Calculated properties

According to PBE, Na2BrF in P4/mmm has an effective mass of electrons of 0.42 mₑ.

According to LDA, FeMnAs in P-62m has a DOS within ~0.4 eV of EF of 0.691 states/eV per atom, a spin polarization near the Fermi level of -44.32 % and a largest local magnetic moment (spin contribution) of 2.912 μ_B. Measurements on FeMnAs (tetragonal, P4/nmm) find an ordered moment of 3.6 μB (for Mn, 290 K).

At the optB88-vdW level, cesium nickel chloride (CsNiCl3) in P63/mmc (remark: doubtful: it includes the strain energy of another functional's geometry) shows a formation energy of -1.47 eV/atom.

According to PBEsol, the Ga5As4Sb(100) surface in Imm2 (8.1 Å film) has an IP of 4.89 eV.

At the PBEsol level, a neutral Mo_Ta center (site 2 of 2) in MoTaN2 in P3m1 (32-atom cell) shows an average outward breathing displacement of the defect's nearest neighbours of -0.004 angstrom and a maximum change in position of a host atom of 0.036 angstrom.

At the PBEsol level, the CuAu-type PtNi(110) surface (11.4 Å film) shows a DOS within ~0.2 eV of EF of 1.497 states/eV per atom, a spin polarization near the Fermi level of -55.92 % and a largest local magnetic moment (spin contribution) of 0.819 μ_B.

According to vdW-DF, the Ga2In3PAs4(11-20) surface in R3m (4.2 Å film) (remark: doubtful: it includes the strain energy of another functional's geometry) has a surface energy per unit area of 0.42 J/m^2.

According to LDA, a (110) slab of AlGaN2 (about 8 Å thick ({100} on the underlying cubic axes), with Y for the outermost Al) (remark: doubtful) has a DOS within ~0.2 eV of EF of 0.049 states/eV per atom.

At the PBEsol level, SnPbS2 in C2/m shows a minimum nearest-neighbour distance of 2.864 angstrom.

According to PBE+D3(BJ), a two-dimensional (2D) nanosheet of SnHfSe4 in C2/m (1 layer) has a DOS within ~0.2 eV of EF of 0.197 states/eV per atom.

According to PBEsol, a Hf_Ta center in NbTaO5 in Pmc21 (1 in 4) (remark: doubtful) has a cell spin magnetic moment of 1.006 μ_B.

According to r2SCAN, cubic antiperovskite Ca3NBi has a mean atomic volume of 23.5 A^3/atom. When it is measured, the volume is 23.36 Å³/atom (diffraction).

At the PBEsol level, the ZrHfN2(11-20) surface in P-6m2 (9.4 Å film) shows a DOS within ~0.2 eV of EF of 0.512 states/eV per atom.

According to PBE, a N_O center (next to 3 Si) in SnSi3O8 in C2/m (4.17% N) has a cell spin magnetic moment of 1 μ_B and a largest local magnetic moment (spin contribution) of 0.574 μ_B.

At the PET-OMat-S+D3(BJ) (machine-learned potential) level, Al3InP2Sb2 in Cm shows a mean atomic volume of 25.6 A^3/atom.

According to PBEsol, a (0001) film of Ag (about 7 Å thick, with Co for the outermost Ag) has a DOS within ~0.2 eV of EF of 2.195 states/eV per atom, a spin polarization near the Fermi level of -83.96 % and a largest local magnetic moment (spin contribution) of 1.872 μ_B.

At the PBEsol level, ZrHfCN in R-3m shows a length of lattice vector a of 3.241 angstrom and a lattice parameter c of 31.77 angstrom.

According to PBE, a Ga_Cu center in CuCaH3 in Pm-3m (1 in 8) (remark: doubtful: it includes the strain energy of another functional's geometry) has a substitutional energy of 1.84 eV.

According to LDA, the rhombohedral bismuth(0001) surface in R-3m (15.5 Å film) has a workfunction of 4.24 eV. When Bi (rhombohedral, R-3m) is measured, the work function is 4.4 eV (photoelectric).

At the WC level, diamond cubic Si in Fd-3m shows a Hill-averaged shear modulus GH of 60.73 GPa, a Hill-averaged Young's modulus of 149.3 GPa, a C11 of 152.2 GPa, a C12 of 61.53 GPa, a C44 of 73.87 GPa and a VRH Poisson's ratio of 0.229. As measured, Si (Fd-3m) has a shear modulus of 68.1 GPa (isotropic-solid value), a Young's modulus of 179 GPa, a C11 of 167.4 GPa (diamond structure, elastic wave velocity), a C12 of 64 GPa (cubic, single crystal, 298 K, adiabatic), a C44 of 80 GPa (cubic) and a Poisson's ratio of 0.22 (298 K).

According to PET-MAD-S 1.6 (machine-learned potential), Al3GaPSbAs2 in Amm2 has a bulk modulus B of 65 GPa.

According to PBEsol, a neutral Ge vacancy (site 1 of 5) in Ge7Si in Pmm2 (under +3% of biaxial strain in the (100) plane ({110} on the underlying cubic axes), 32-atom cell, Si-rich) has an E_f of 2.92 eV.

At the LDA level, the WMg(100) surface in Cmmm (10.1 Å film) shows a DOS within ~0.2 eV of EF of 0.854 states/eV per atom.

According to PBE0, tausonite (strontium titanate) has a calculated electronic band gap of 4.03 eV. In the lab, SrTiO3 (Pm-3m) shows a band gap of 3.2 eV (powder, photoelectrochemical photocurrent spectrum).